Calculated properties

At the HSE06 level, ScRhTe (F-43m, #216) shows a calculated energy gap of 0.99 eV.
At the HSE06 level, SrAs2S4 (P1) shows a calculated energy gap of 2.09 eV.
At the DD-r2SCANH with spin-orbit coupling level, HfZr3O8 (I-42m) shows a calculated energy gap of 6.54 eV.
According to HSE06, Li2HfP2 (P-3m1, #164) has a calculated energy gap of 0.13 eV.
According to r2SCAN0, MgGaF5 (P1, #1) has a calculated energy gap of 9.58 eV.
According to HSE06, Ho3O4I (Cmcm, #63) (remark: 4f levels left out) has a calculated energy gap of 5.50 eV.
At the r2SCAN level, B20 manganese monosilicide (P2_13, #198) shows a calculated energy gap of 0.00 eV. Experiment gives it a band gap of 0 eV (a metal, no gap).
At the DD-RSH-CAM level, alpha-tetraphosphorus pentasulfide shows a calculated energy gap of 3.85 eV.
At the r2SCAN+rVV10 level, RuAsP (P2/m, #10) shows a calculated energy gap of 0.31 eV. When RuAsP (phase not stated) is measured, the band gap is 0.8 eV.
According to r2SCAN+U, monoclinic nickel arsenate has a calculated energy gap of 3.23 eV.
According to r2SCAN, Ni2Ru (Immm, #71) has a calculated energy gap of 0.00 eV.
According to G0W0 with spin-orbit coupling, Sr3SnN3 (R-3, #148) has a calculated energy gap of 1.20 eV.
According to r2SCANh, MgZn2Se3 (Cc, #9) has a calculated energy gap of 2.90 eV.
According to HSE06+D3, alpha-germanium selenide (Pnma, #62) has a calculated energy gap of 1.38 eV. Experimentally, GeSe (Pnma) has a band gap of 1.0 eV (single crystal, optical absorption).
According to HSE06, KZnScTe3 (Cmcm) has a calculated energy gap of 1.76 eV.
According to HSE06, Au3Ta7O19 (P6_3/m, #176) has a calculated energy gap of 2.19 eV.
At the HSE06 level, Mg2CdZn2Se5 (Imm2, #44) shows a calculated energy gap of 2.45 eV.
At the HSE06 level, Ca4Te3S (P-4m2) shows a calculated energy gap of 3.50 eV.
According to HSE06, CdGa10O16 (R3m, #160) has a calculated energy gap of 3.62 eV.
According to DD-r2SCANH with spin-orbit coupling, NaLaZr2O6 (Imm2, #44) has a calculated energy gap of 6.20 eV.
According to HSE06 with spin-orbit coupling, silver gallium telluride (I-42d, #122) has a calculated energy gap of 0.95 eV. In the lab, it shows a band gap of 1.32 eV.
According to r2SCANh, TlTbZnTe3 (Cmcm) (remark: 4f levels left out) has a calculated energy gap of 2.16 eV.
At the HSE06 level, P2Te2O9 (Cc, #9) shows a calculated energy gap of 5.17 eV. When P2Te2O9 (Cc) is measured, the band gap is 4.3 eV.
According to HSE06, huntite CaMg3(CO3)4 has a calculated energy gap of 7.03 eV.